compound & space group & case & theory & remark & volume [Å³ per atom] & measured \\
\hline
Hf2GaC & R3m & at 2 GPa & PBEsol & - & 16 & - \\
Mn2Fe3Ge & P63/mmc & - & r2SCAN & - & 13 & - \\
Mo2Ga2C & P63/mmc & +1.6% uniaxial strain along [0001] & SevenNet-l3i5 (machine-learned potential) & - & 15 & - \\
In$_4$SiS$_3$ & Fmmm, #69 & - & r2SCAN & - & 22 & - \\
NaIF & I4/mmm, #139 & - & SevenNet-0 (machine-learned potential) & - & 23 & - \\
Ga$_2$Al$_4$AsBi$_5$ & P3m1, #156 & (11$\bar{2}$0) biaxial strain, ε = -2% & MACE-MPA-0 (machine-learned potential) & - & 31 & - \\
In$_3$P$_2$Sb & I4/mmm, #139 & pressurized to 3 GPa & r2SCAN-L & - & 23 & - \\
D019 Ti3In & P63/mmc & - & r2SCAN & - & 18 & - \\
Zr$_3$MoSe$_2$Te$_6$ & P2/m, #10 & - & rev-vdW-DF2 & - & 27 & - \\
Sn$_4$Ga$_2$S & C2/m, #12 & - & PBEsol & - & 23 & - \\
K$_2$CaTiSe$_4$ & P$\bar{1}$, #2 & P2/m-ordered & r2SCAN & - & 27 & - \\
ZrTiGe & P$\bar{6}$2m, #189 & pressurized to 10 GPa & PBEsol & - & 17 & - \\
Au$_6$InSb & I4/mmm, #139 & - & WC & - & 19 & - \\
cubic Laves phase ZrMo$_2$ & - & - & EAM (force field) & - & 18 & volume 18.15 Å³/atom (diffraction) \\
Ti2Ru7 & Fmmm & - & SevenNet-l3i5 (machine-learned potential) & - & 15 & - \\
Ni$_9$Cd$_3$CN$_2$ & P$\bar{3}$m1, #164 & - & r2SCAN & - & 11 & - \\
La$_3$Rh$_2$NiSn$_3$ & P$\bar{6}$2m, #189 & - & SG4 & - & 22 & - \\
Ag$_4$SiGeS$_6$ & Cm, #8 & pressurized to 6 GPa & PET-OMat-S+D3(BJ) (machine-learned potential) & - & 19 & - \\
Sn$_3$Si$_3$C$_8$ & R3m, #160 & pressurized to 4.5 GPa & r2SCAN & - & 12 & - \\
YScO$_3$ (yttrium scandate) & Pmn2$_1$, #31 & - & HSE06 & - & 12 & - \\
Zr$_6$MnSn$_2$ & P$\bar{6}$2m, #189 & - & SOGGA11 & - & 22 & - \\
CsUCuSe3 & Cmcm & +1% biaxial strain in the (100) plane & SevenNet-l3i5 (machine-learned potential) & - & 31 & unstrained CsUCuSe3 (Cmcm): volume 29.22 Å³/atom (153 K, diffraction) \\
Sn$_4$C$_2$TeSe & P$\bar{6}$m2, #187 & - & PBEsol & - & 20 & - \\
AsSb & P6$_3$mc, #186 & - & rev-vdW-DF2 & - & 32 & AsSb (R-3m): volume 25.35 Å³/atom (diffraction) \\
RuCo$_6$ & C2/m, #12 & (100) biaxial strain, ε = +1% & PBEsol & - & 11 & - \\
1T-molybdenum diselenide & - & - & PET-OMAD-S (machine-learned potential) & - & 20 & - \\
ZrPtAl & P-62m & -2% uniaxial strain along [1-100] & PBEsol & - & 17 & - \\
Mg$_2$AuAlTe$_4$ & I$\bar{4}$2m, #121 & - & PBEsol & - & 31 & - \\
BaNa$_2$SiS$_3$Se & P1, #1 & - & PBEsol & doubtful: it relaxed to a cell whose proportions differ from the given one's by over 8% & 24 & - \\
Ge4Si5C3 & Pm & at 12 GPa & PBEsol & - & 14 & - \\
Hf$_4$CoNi$_3$Ge$_4$ & I$\bar{4}$2m, #121 & - & PET-OMat-S (machine-learned potential) & - & 16 & - \\
C$_{17}$H$_{22}$B$_{10}$ & P$\bar{1}$, #2 & pressurized to 1 GPa & r2SCAN+D3(BJ) & - & 8 & C17H22B10 (P-1) at ambient pressure: volume 9.63 Å³/atom (293 K, diffraction) \\